Computed values

With MACE-MPA-0 (machine-learned potential), we obtain for rutile VO2 (-3.6% [001] uniaxial strain) a volume of 10 Å³/atom. Experiment gives unstrained VO2 (P42/mnm) a volume of 9.77 Å³/atom (diffraction).
Calculations on berlinite (AlPO4) (space group P3121) with GLLB-SC yield a computed smallest direct gap of 10.09 eV.
Calculations on SiO2 (space group Pna21) (-3% uniaxial strain along [001]) with HSE06@PBE yield a computed smallest direct gap of 7.551 eV. As measured, unstrained SiO2 (P42/mnm) has an optical gap of 8.75 eV (single crystal, 290 K, optical absorption threshold).
Calculations on Mn3SnC (space group Pm-3m) (-1% equibiaxial strain in (001)) with DFT (LDA) yield a net magnetic moment of 0.6 μB/atom. Measurements on unstrained Mn3SnC (perovskite, Pm-3m) find a saturation moment per atom of 0.42 μB (ferromagnetic, per Mn atom).
With DFT-PBE, we obtain for InFeO3 (space group R-3) a formation energy of -1.3 eV/atom.
Calculations on Ta2Co (space group I4/mcm) (+2% (001) biaxial strain, out-of-plane dimension fixed) with DFT-PBE yield a density of states within about 0.2 eV of the Fermi level of 0.931 states/eV per atom and a mean in-plane stress, positive in tension of 9.523 GPa.
Calculations on a 2D sheet of ordered W0.5Mo0.5S2 (in-plane uniaxial ε = +0.75%, ⊥ shortest lattice translation) with DFT-PBEsol yield a transverse strain in the plane of -0.157 %.
Calculations on ordered CuIn0.5Ga0.5O2 (space group P-3m1) with DFT-PBE (remark: without LO-TO splitting) yield a highest zone-center phonon frequency of 691 cm-1.